Computed values

Co2GeWO7 (Cm) by DFT (PBE) → largest spin moment on one atom 2.533 μB
18R-ZnS by DFT (PBEsol) → hole mass (harmonic mean over directions) 0.385 m_e [experimental value: ZnS (phase not stated): hole mass 0.59 m_e]
Sb4S3Te3 (C2/m) by rVV10 → formation energy -0.2 eV per atom
TaVCSi (#160) by MACE-MPA-0 (machine-learned potential) → volume 13 Å³ per atom
Hf2CoNi3Si4 (#21) by PET-OMat-S (machine-learned potential) → lowest optical phonon at the zone centre (negative if imaginary) 95.33 cm⁻¹
Zr3FeAl2C (#227) by DFT (PBE) → net magnetic moment 0.1 μB per atom
graphite (C) (#194), under biaxial strain of +1% in the (0001) plane by rev-vdW-DF2 (remark: without LO-TO splitting) → highest zone-center phonon frequency 1509 cm⁻¹ [experimental value: unstrained C (hexagonal graphite, P63/mmc): highest zone-centre phonon 1588 cm⁻¹ (298 K, E1u mode, infrared-active, infrared reflectance)]
AuGa3 (#225) by optB86b-vdW → density of states within about 0.2 eV of the Fermi level 0.321 states/eV per atom, mean Fermi velocity 11.13 10⁵ m/s
NiAgCu2 (#164) by DFT (PBEsol) → density of states within about 0.2 eV of the Fermi level 0.531 states/eV per atom, mean Fermi velocity 5.387 10⁵ m/s, spin polarisation near the Fermi level -15.12 %, shear modulus (Hill average) 55.64 GPa, Young's modulus (Hill average) 149.6 GPa, elastic constant C11 252.2 GPa
BiSbO4 (#65), at 8 GPa by DFT (PBEsol) → volume 14 Å³ per atom [experimental value: BiSbO4 (C2/c) at ambient pressure: volume 12.86 Å³/atom (293 K, diffraction)]
LaZrNO2 (#51) by DFT (PBEsol) (remark: without LO-TO splitting) → highest zone-center phonon frequency 883 cm⁻¹
LiAg2 (#164) by optB88-vdW (remark: without LO-TO splitting) → highest zone-center phonon frequency 355 cm⁻¹
ZrP2S6 (#43) by DFT (PBEsol) → hole mass (harmonic mean over directions) 1.506 m_e
GaVC2 (#186) by DFT (PBE) → formation energy 0.4 eV per atom
CsCl-type RuSi (Pm-3m), -3% uniaxial strain along [001] by DFT (PBEsol) → lowest optical phonon at the zone centre (negative if imaginary) 252.4 cm⁻¹
MoAg6 (#225), -1% uniaxial deformation along [111] by MACE-MPA-0 (machine-learned potential) → energy relative to the unstrained cell 0.677 meV/atom, uniaxial stress, positive in tension -1.106 GPa
ordered Hf0.75Zr0.25C (#65) by DFT (PBEsol) → density of states within about 0.2 eV of the Fermi level 0.144 states/eV per atom
ordered In0.5Ga0.5N (#160) by DFT (PBEsol) → density 6.582 g/cm³, mean distance to the nearest neighbour 1.992 Å, lattice constant a 3.350 Å, lattice constant c 16.55 Å, mean distance from the N site to its 4 nearest neighbours 2.060 Å
LaIr3Si2 (#191) by revTPSS → density of states within about 0.2 eV of the Fermi level 0.309 states/eV per atom
monoclinic ZrO2, under biaxial strain of -1.5% in the (001) plane by DFT-LDA (remark: doubtful) → hole mass (harmonic mean over directions) 2.632 m_e
ordered Ba0.5Sr0.5TiO3 (#38), under biaxial strain of -3% in the (001) plane by DFT (PBE) → calculated smallest direct gap 2.739 eV [experimental value: Ba0.5Sr0.5TiO3 (alloy, Pm-3m): smallest direct gap 3.96 eV (film, optical transmittance)]
SnC2O6 (#5) by DFT-LDA (remark: doubtful: it includes the strain energy of another functional's geometry) → formation energy -1.4 eV per atom
marcasite-type NiAs2 by DFT (PBE) → density 6.910 g/cm³, mean distance to the nearest neighbour 2.365 Å, lattice constant a 4.779 Å, lattice constant b 5.834 Å, lattice constant c 3.595 Å, mean distance from the As site to its 4 nearest neighbours 2.419 Å [experimental value: density 7.1 g/cm³ (rammelsbergite, specific gravity), a = 4.79 Å (oP6, on the paper's own axes)]
ordered In0.75Ga0.25Sb0.5As0.5 (#160) by SevenNet-l3i5 (machine-learned potential) → volume 31 Å³ per atom